{"formula": "PtNi4Al5", "sg": "P4/m", "xc": "DFT-r2SCAN", "formation energy per atom [eV atom⁻¹]": -0.75}
{"formula": "MnF₃", "sg": "#15", "case": "↑↓↑↓ spin order", "xc": "DFT-PBEsol", "⟨dNN⟩ [Å]": 1.910}
{"formula": "CaY2ZrO6", "sg": "R3", "case": "+4.5% shear strain between [0001] and [11-20]", "xc": "DFT-r2SCAN", "remark": "doubtful", "me* [m_0]": 0.74}
{"formula": "Hf₂Sn", "sg": "#139", "xc": "DFT-HSE06", "Fermi-surface average of vF [10⁵ m/s]": 4.439}
{"formula": "Mg₃W₂N₆", "sg": "#139", "xc": "DFT-PBEsol", "volume per atom [Å^3/atom]": 12.0}
{"formula": "InS", "case": "sheet", "xc": "revTPSS", "EA [eV]": 4.41}
{"formula": "CaIn2Se4", "sg": "P-42m", "xc": "DFT-HSE06", "formation energy per atom [eV atom⁻¹]": -1.02}
{"formula": "WO₂", "sg": "#225", "xc": "LDA+U", "near-Fermi-level density of states (DOS, window half-width ≈ 0.2 eV) [states/eV per atom]": 1.331, "Fermi-surface average of vF [10⁵ m/s]": 2.205}
{"formula": "MnPtZn₂", "sg": "#139", "case": "at 3 gigapascals", "xc": "DFT-HSE06", "near-Fermi-level density of states (DOS, window half-width ≈ 0.2 eV) [states/eV per atom]": 0.265, "spin polarization near the Fermi level [%]": 5.74, "largest on-site spin moment [μB]": 4.371}
{"formula": "ordered Co₃Al₂.₅Ga₁.₅", "sg": "#6", "case": "Pm ordering, 42% unlike pairs", "xc": "vdW-DF3-opt1", "remark": "doubtful: it includes the strain energy of another functional's geometry", "energy relative to the Pm ordering with 75% unlike pairs [meV per atom]": 3.046}
{"formula": "Au2ZnGeS4", "sg": "Pmn21", "xc": "DFT-r2SCAN", "remark": "doubtful", "reciprocal of the direction-averaged inverse hole effective mass [m_0]": 0.894}
{"formula": "Al4PAsSb2", "sg": "Cm", "case": "+1.5% uniaxial strain along [001]", "xc": "GW (G0W0 from r2SCAN)", "calculated minimum vertical band gap [eV]": 1.769}
{"formula": "AuBiTe", "sg": "#15", "xc": "DFT-r2SCAN", "volume per atom [Å^3/atom]": 29.6}
{"formula": "CeSi", "sg": "#62", "case": "uniaxial strain ∥ [010]: -1.6%", "xc": "PBEsol+SOC", "magnetic moment [Bohr magnetons per atom]": 0.22, "experiment": "unstrained CeSi (orthorhombic FeB-type, Pnma): saturation moment per atom 0.875 μB (single crystal)"}
{"formula": "SnGeS₂Se₂", "sg": "#8", "case": "+1% isotropic strain within the (100) plane", "xc": "AK13", "remark": "doubtful", "me* [m_0]": 0.60}
{"formula": "FeZn₆", "sg": "#225", "case": "+2% isotropic strain within the (111) plane", "xc": "EV93", "remark": "doubtful", "largest on-site spin moment [μB]": 1.674}
{"formula": "Y₃LuTe₂SeS", "sg": "#6", "xc": "DFT-HSE06", "near-Fermi-level density of states (DOS, window half-width ≈ 0.2 eV) [states/eV per atom]": 0.257}
{"formula": "ZrTiPt₂Si₂", "sg": "#115", "xc": "DFT-PBEsol", "elastic stiffness constant C13 [GPa]": 138.6, "elastic stiffness constant C33 [GPa]": 244.1, "elastic stiffness constant C44 [GPa]": 84.05, "Hill-averaged Poisson ratio": 0.321, "longitudinal acoustic velocity (polycrystalline average) [km/s]": 5.397, "S-wave velocity of the polycrystalline material [km/s]": 2.770}
{"formula": "Hf4IrRhCo2", "sg": "Amm2", "xc": "DFT-HSE06", "calculated band gap Eg [eV]": 0.00}
{"formula": "TiPtO₄", "sg": "#12", "xc": "HSE06+D3(BJ)", "calculated minimum vertical band gap [eV]": 3.447, "50th-percentile optical transition energy [eV]": 7.236}
{"formula": "Mn2Fe3Zn4", "sg": "P-3m1", "case": "at 12 GPa", "xc": "PBEsol+DMFT", "largest screened d-shell local moment in the paramagnetic phase [μB]": 2.868, "maximum instantaneous local moment of a d shell [μB]": 3.157}
{"formula": "W₂Ir₃Co₃", "sg": "#187", "xc": "MS0", "remark": "doubtful: it includes the strain energy of another functional's geometry", "formation energy per atom [eV atom⁻¹]": -0.25}
{"formula": "Zr8W", "sg": "I4/mmm", "case": "+1% biaxial strain in the (001) plane", "xc": "HSE12", "near-Fermi-level density of states (DOS, window half-width ≈ 0.2 eV) [states/eV per atom]": 1.153}
{"formula": "L12 PtCu₃", "case": "+1% isotropic strain within the (110) plane", "xc": "DFT-PBEsol", "volume per atom [Å^3/atom]": 12.5}
{"formula": "Zr₄P₃O", "sg": "#65", "xc": "DFT (LDA)", "near-Fermi-level density of states (DOS, window half-width ≈ 0.2 eV) [states/eV per atom]": 0.499}
{"formula": "In₂Al₃As₃Bi₂", "sg": "#44", "case": "lattice fixed to that of In₂Al₃As₃Sb₂", "xc": "OFR2", "calculated band gap Eg [eV]": 0.00}
{"formula": "CuBiS₂", "sg": "#122", "xc": "HSE03", "calculated minimum vertical band gap [eV]": 1.331, "experiment": "CuBiS2 (Pnma): band gap 1.65 eV (approximate value)"}
{"formula": "delafossite CuScO₂", "sg": "#166", "xc": "PBEsol+U", "elastic stiffness constant C33 [GPa]": 378.3, "elastic stiffness constant C44 [GPa]": 16.44, "Hill-averaged Poisson ratio": 0.360, "longitudinal acoustic velocity (polycrystalline average) [km/s]": 6.641, "S-wave velocity of the polycrystalline material [km/s]": 3.104, "elastic Debye temperature θD [K]": 447.0}
{"formula": "Zr₄V₅", "sg": "#139", "case": "antiferromagnetic order between adjacent (001) planes", "xc": "HSEsol", "remark": "doubtful", "largest on-site spin moment [μB]": 2.307}
{"formula": "In3BAs2Sb2", "sg": "Pmm2", "xc": "PET-MAD-S 1.6 (machine-learned potential)", "elastic Debye temperature θD [K]": 231.7}
{"formula": "Cd5SSe4", "sg": "I4/m", "xc": "PET-OMat-S (machine-learned potential)", "remark": "without LO-TO splitting", "maximum zone-center phonon frequency (no LO-TO splitting) [cm-1]": 188}
{"formula": "C22H19NOSe", "sg": "P1", "case": "at 2 GPa", "xc": "rVV10", "remark": "doubtful: the cell isn't fully relaxed", "lowest Γ-point phonon frequency excluding acoustic modes (imaginary reported as negative) [cm-1]": 42.95}